When rhombohedral cadmium sulfide (CdS) (R3m, rhombohedral) (biaxial ε∥ = +0.75%, (0001) plane) is calculated with MACE-MPA-0 (machine-learned potential) (remark: without LO-TO splitting), the highest Γ-point phonon frequency is 271 1/cm. As measured, CdS (F-43m) has a highest zone-centre phonon of 246 cm⁻¹ (film, 4.1 nm, 100 K, in situ resonant Raman).

When monoclinic Cd3Zn2Se4Te (Cm, monoclinic) (P = 4 GPa) is calculated with PET-MAD-S 1.6 (machine-learned potential) (remark: without LO-TO splitting), the highest Γ-point phonon frequency is 240 1/cm.

We ran N12 on hexagonal Rb2AgAuTe2 (P-6m2, hexagonal) (in the K2AgAuTe2 lattice) (remark: without LO-TO splitting) and found that its highest Γ-point phonon frequency is 147 1/cm.

When tetragonal PbGeAs2 (I-42d, tetragonal) is calculated with PET-MAD-S 1.6 (machine-learned potential) (remark: doubtful: it relaxed to a cell whose proportions differ from the given one's by over 8%; without LO-TO splitting), the highest Γ-point phonon frequency is 269 1/cm.

When Z phase (NbCrN) is calculated with HISS (remark: without LO-TO splitting), the highest Γ-point phonon frequency is 615 1/cm.

When tetragonal Cu2PS4 (I-42m, tetragonal) ((001) in-plane biaxial strain of +2.4%, no out-of-plane cell relaxation) is calculated with PBEsol (remark: without LO-TO splitting), the highest Γ-point phonon frequency is 494 1/cm.

When CuInGeS4 (I-4) (+2% biaxial strain in the (100) plane) is calculated with PBEsol (remark: without LO-TO splitting), the highest Γ-point phonon frequency is 368 1/cm.

When monoclinic In2GaP2Bi (Cm, monoclinic) is calculated with PET-OMat-S (machine-learned potential) (remark: without LO-TO splitting), the highest Γ-point phonon frequency is 320 1/cm.